Simulation summary

crystal, space group, system, method, result, experiment
PdCoOSe, "R3m, no. 160", -, PBEsol, a-axis lattice constant 3.102 Å; lattice parameter c 19.77 Å; density 7.873 g/cm³; avg. NN distance rNN 2.051 Å; d_min(Co–first shell) 2.014 Å; distance from Co to its farthest first-shell neighbor 2.238 Å, -
ordered ZnGe0.5Si0.5N2, "P21, no. 4", +3% isotropic strain within the (100) plane, PBE, a-axis lattice constant 5.306 Å; b 5.307 Å; lattice parameter c 6.598 Å; density 5.139 g/cm³; avg. NN distance rNN 1.876 Å; d_min(Ge–first shell) 1.884 Å, -
PtPdSi2, "Pmn21, no. 31", -, PBEsol, a-axis lattice constant 3.559 Å; b 5.544 Å; lattice parameter c 5.967 Å; density 10.09 g/cm³; avg. NN distance rNN 2.423 Å, -
Ta7TiC8, Pmmm, -0.8% biaxial strain in the (001) plane, PBE, a-axis lattice constant 3.129 Å; b 4.435 Å; lattice parameter c 12.66 Å; density 13.33 g/cm³; avg. NN distance rNN 2.212 Å; d_min(C–first shell) 2.203 Å, -
NaAgO, I4/mmm, -, PBE, a-axis lattice constant 9.557 Å; lattice parameter c 4.693 Å; density 4.551 g/cm³; avg. NN distance rNN 2.176 Å; d_min(Na–first shell) 2.365 Å; distance from Na to its farthest first-shell neighbor 2.394 Å, "a = 9.52, c = 4.617 Å (diffraction)"
TiWCN, "P3m1, no. 156", -, PBEsol, a-axis lattice constant 2.889 Å; lattice parameter c 5.560 Å; density 10.65 g/cm³; avg. NN distance rNN 2.159 Å; d_min(C–first shell) 2.142 Å; distance from C to its farthest first-shell neighbor 2.192 Å, -
orthorhombic SrHfO3, "Pnma, no. 62", -, PBEsol, a-axis lattice constant 5.780 Å; b 8.127 Å; lattice parameter c 5.739 Å; density 7.740 g/cm³; avg. NN distance rNN 2.162 Å; d_min(O–first shell) 2.077 Å, "a = 5.765, b = 8.134, c = 5.752 Å (powder, neutron diffraction, on the paper's own axes), density = 7.6 g/cm³ (orthorhombic perovskite)"
BaTeSe, Fmmm, -, PBEsol, a-axis lattice constant 8.787 Å; b 9.573 Å; lattice parameter c 9.742 Å; density 5.575 g/cm³; avg. NN distance rNN 2.879 Å; d_min(Te–first shell) 2.758 Å, -